Calculated properties

As measured, SrGa4O7 (C2/c) has a volume of 14.11 Å³/atom (diffraction).
Q: What does HSE give for SrGa4O7 (C2/c)?
A: The atomic volume is 14.3 Å^3/atom.